Calculated properties

Task: estimate the PET-OMat-S (machine-learned potential) result for TaSi₄C₅ [R3m] (remark: without LO-TO splitting).
Answer: highest zone-center phonon 844 cm-1

Q: What does GFN1-xTB (tight binding) give for wurtzite BP [P6₃mc] (at 5 GPa) (remark: without LO-TO splitting)?
A: The highest zone-center phonon is 814 cm-1.
Measurements on BP (zinc blende, F-43m) at ambient pressure find a highest zone-centre phonon of 794 cm⁻¹ (300 K, Raman scattering).